Computed values

rutile iron difluoride
functional: GGA-PBEsol
largest local spin magnetic moment μ_spin: 3.499 μ_B
expt.: ordered moment 4 μB (for Fe, 23 K)

Hg3Li (P63/mmc)
functional: GGA-PBE
ΔE_f: -0.21 eV/atom
expt.: formation enthalpy -112.1 kJ/mol, or -0.2905 eV/atom (291 K, thermochemical data quoted from Bichowsky and Rossini)

L21 TiCo2Mn
functional: r²SCAN
remark: doubtful
bulk modulus B_0: 167 GPa

tetragonal platinous sulfide, (100) in-plane biaxial strain of +1.5%
functional: PET-OMAD-S (machine-learned potential)
energy difference ΔE with respect to the unstrained lattice: 6.354 meV per atom
mean biaxial stress (tension positive): 3.579 GPa

HfTaPd2Si4 (Pm), (100) in-plane biaxial strain of +2%
functional: DFT-LDA
electronic density of states near the Fermi level (within about 0.2 eV): 0.308 states/eV per atom

ordered Ba0.5Sr0.5TiO3 (Amm2)
functional: GGA-PBE
volume per atom: 12.8 Å3/atom

IrPt2 (Immm)
functional: GGA-PBE
electronic density of states near the Fermi level (within about 0.2 eV): 1.737 states/eV per atom
mean carrier speed at the Fermi energy: 3.543 10⁵ m/s

ordered In0.5Al0.5As0.5Sb0.5 (R3m)
functional: GGA-PBEsol
unit cell dimension a: 4.327 angstrom
c: 21.07 angstrom
volumetric mass density: 4.934 g/cc
average distance from each atom to its closest neighbor: 2.552 angstrom

ZrS (P4/nmm)
functional: r²SCAN
volume per atom: 18.0 Å3/atom
expt.: volume 19.88 Å³/atom (diffraction)

GaSe (P-6m2)
functional: HSE06@PBE
computed energy band gap: 1.50 eV
expt.: band gap 1.98 eV (modulated reflectance at room temperature)

AlB2As3 (P3m1)
functional: rVV10
volume per atom: 17.9 Å3/atom

AuTe2I (Pmma), -1.2% biaxial strain in the (001) plane
functional: GGA-PBEsol
energy difference ΔE with respect to the unstrained lattice: 1.693 meV per atom
mean biaxial stress (tension positive): -0.756 GPa